First-principles data

HSE06 run on SrGeO3 (P-1) finished: theoretical least direct gap = 5.15 eV [experiment: SrGeO3 (cubic perovskite, Pm-3m): smallest direct gap = 3.5 eV]